According to DFT-r2SCAN, ZnMnAs (P4/nmm) has a DOS near E_F (about ±0.4 eV) of 0.565 states/eV per atom and a maximum spin magnetic moment on a single atom of 3.843 μ_B.
According to DFT-r2SCAN, Ti2RuAl3 (I-4m2, no. 119) (-1.2% biaxial strain parallel to (001)) has a DOS near E_F (about ±0.4 eV) of 0.484 states/eV per atom.
At the DFT (LDA) level, MoAl2 (I41/amd, no. 141) (at p = 2 GPa) (remark: doubtful: the average over energy may be far from the value at the Fermi level itself, and can even change the other way) shows a DOS near E_F (about ±0.4 eV) of 0.782 states/eV per atom.
According to DFT (LDA), Sr3Ru2S7 (C2/m, no. 12) (at p = 1 GPa) has a DOS near E_F (about ±0.4 eV) of 0.519 states/eV per atom.
According to WC, ThCoGa4 (Cmcm) has a DOS near E_F (about ±0.4 eV) of 0.432 states/eV per atom.
According to PW91, WMoAl10 (P312, no. 149) (at p = 12 GPa) has a DOS near E_F (about ±0.4 eV) of 0.167 states/eV per atom.
According to DFT-PBE, InCu3O2 (Pmma) (at 8 GPa) has a DOS near E_F (about ±0.4 eV) of 0.165 states/eV per atom.
At the AM05 level, SnSi5 (P-6m2) (on the lattice of GeSi5) shows a DOS near E_F (about ±0.4 eV) of 0.117 states/eV per atom.
According to DFT-r2SCAN, Ba3Mo2O7 (I4/mmm, no. 139) has a DOS near E_F (about ±0.4 eV) of 0.369 states/eV per atom.
At the DFT-PBE level, In3Cu5O4 (Cm, no. 8) (remark: doubtful) shows a DOS near E_F (about ±0.4 eV) of 0.219 states/eV per atom.
At the DFT (LDA) level, Nb2VN3 (P-6m2, no. 187) (+2.4% biaxial strain parallel to (0001)) shows a DOS near E_F (about ±0.4 eV) of 0.254 states/eV per atom.
At the DFT (LDA) level, HfTiV2O8 (Imm2, no. 44) shows a DOS near E_F (about ±0.4 eV) of 0.363 states/eV per atom, a spin polarization ratio near the Fermi energy of 68.45 % and a maximum spin magnetic moment on a single atom of 0.749 μ_B.
According to PBE+D3(BJ), PbGa4Te7 (P-3m1, no. 164) ((0001) plane strained biaxially by -4.5%, remaining dimensions unchanged) has a DOS near E_F (about ±0.4 eV) of 0.406 states/eV per atom and a direction-averaged in-plane stress σ_ip (positive for tension) of -6.492 GPa.
At the DFT-PBEsol level, TiV3Co4Si4 (Pm) (-1.6% uniaxial strain along [100]) shows a DOS near E_F (about ±0.4 eV) of 0.776 states/eV per atom, a strain energy E_s of 2.567 meV atom⁻¹ and a longitudinal stress in uniaxial tension (+) or compression (−) of -4.173 GPa.
At the DFT-PBEsol level, NbW2Mo (P2/m, no. 10) shows a DOS near E_F (about ±0.4 eV) of 0.444 states/eV per atom.
According to DFT (LDA), ZrSn3Te8 (R-3m) has a DOS near E_F (about ±0.4 eV) of 0.600 states/eV per atom.
According to DFT-PBEsol, Li2La2PbSi2 (Cmc21, no. 36) (with the lattice vectors of Li2La2Si2Ge) has a DOS near E_F (about ±0.4 eV) of 0.242 states/eV per atom.
At the DFT-PBEsol level, MnPd2 (Pnma) (+0.5% uniaxial strain along [001]) shows a DOS near E_F (about ±0.4 eV) of 0.551 states/eV per atom, a maximum spin magnetic moment on a single atom of 3.768 μ_B, a strain energy E_s of 0.215 meV atom⁻¹ and a longitudinal stress in uniaxial tension (+) or compression (−) of 0.979 GPa. As measured, unstrained MnPd2 (orthorhombic, Pnma) has an ordered moment of 4 μB (powder, for Mn, sample with 32 at% Mn, neutron diffraction).
At the DFT-PBE level, Ir4Ni4Ge3Si5 (Pm, no. 6) shows a DOS near E_F (about ±0.4 eV) of 0.336 states/eV per atom.
At the DFT-PBEsol level, CoNi3Si8 (C2/m) (+1% uniaxial strain along [010], other dimensions held) shows a DOS near E_F (about ±0.4 eV) of 0.205 states/eV per atom, a strain energy E_s of 1.054 meV atom⁻¹ and a longitudinal stress in uniaxial tension (+) or compression (−) of 2.668 GPa.
At the DFT-r2SCAN level, C14 YOs2 shows a DOS near E_F (about ±0.4 eV) of 0.866 states/eV per atom.
According to DFT (LDA), Ca2RuO4 (Cmce) has a DOS near E_F (about ±0.4 eV) of 0.462 states/eV per atom, a spin polarization ratio near the Fermi energy of -6.23 % and a maximum spin magnetic moment on a single atom of 0.653 μ_B. In experiments on Ca2RuO4 (S-Pbca (insulating)), the ordered moment is 1.3 μB (for Ru, neutron powder diffraction).
At the DFT-PBE level, Nb5MoC3N3 (P3m1, no. 156) (+1.5% biaxial strain parallel to (0001)) shows a DOS near E_F (about ±0.4 eV) of 0.471 states/eV per atom, a strain energy E_s of 9.231 meV atom⁻¹ and a direction-averaged in-plane stress σ_ip (positive for tension) of 8.964 GPa.
According to revPBE, Ir5Ni3Ge4 (Pmm2, no. 25) (at p = 4 GPa) has a DOS near E_F (about ±0.4 eV) of 0.571 states/eV per atom.
According to DFT (LDA), HfNb3S8 (P2/m, no. 10) has a DOS near E_F (about ±0.4 eV) of 0.455 states/eV per atom.
At the GFN1-xTB (tight binding) level, NbWSSe3 (P3m1) (remark: doubtful: it relaxed to a cell whose proportions differ from the given one's by over 8%) shows a DOS near E_F (about ±0.4 eV) of 0.593 states/eV per atom.
According to DFT-r2SCAN, Ta3C2Si (P63/mmc) (-1.5% biaxial strain in the (0001) plane, other dimensions held) has a DOS near E_F (about ±0.4 eV) of 0.418 states/eV per atom, a strain energy E_s of 10.28 meV atom⁻¹ and a direction-averaged in-plane stress σ_ip (positive for tension) of -9.149 GPa.
According to DFT-PBEsol, ZrTi3Si4 (Pm, no. 6) has a DOS near E_F (about ±0.4 eV) of 0.390 states/eV per atom and an energy per atom referenced to the P21/m atomic arrangement of -0.586 meV atom⁻¹.
According to WC, Mg6O4SeS (P-3m1, no. 164) has a DOS near E_F (about ±0.4 eV) of 0.045 states/eV per atom.
At the DFT-PBEsol level, cubic MnTi2O4 (+1.5% uniaxial deformation along [110], cell otherwise fixed) shows a DOS near E_F (about ±0.4 eV) of 0.545 states/eV per atom, a spin polarization ratio near the Fermi energy of -33.38 %, a maximum spin magnetic moment on a single atom of 3.627 μ_B, a strain energy E_s of 1.896 meV atom⁻¹ and a longitudinal stress in uniaxial tension (+) or compression (−) of 3.801 GPa.
According to AM05, RuCo3Si8 (C2/m) has a DOS near E_F (about ±0.4 eV) of 0.405 states/eV per atom.
According to DFT-PBE, CrWN2 (P-62m, no. 189) has a DOS near E_F (about ±0.4 eV) of 0.463 states/eV per atom, a spin polarization ratio near the Fermi energy of 44.30 % and a maximum spin magnetic moment on a single atom of 1.835 μ_B.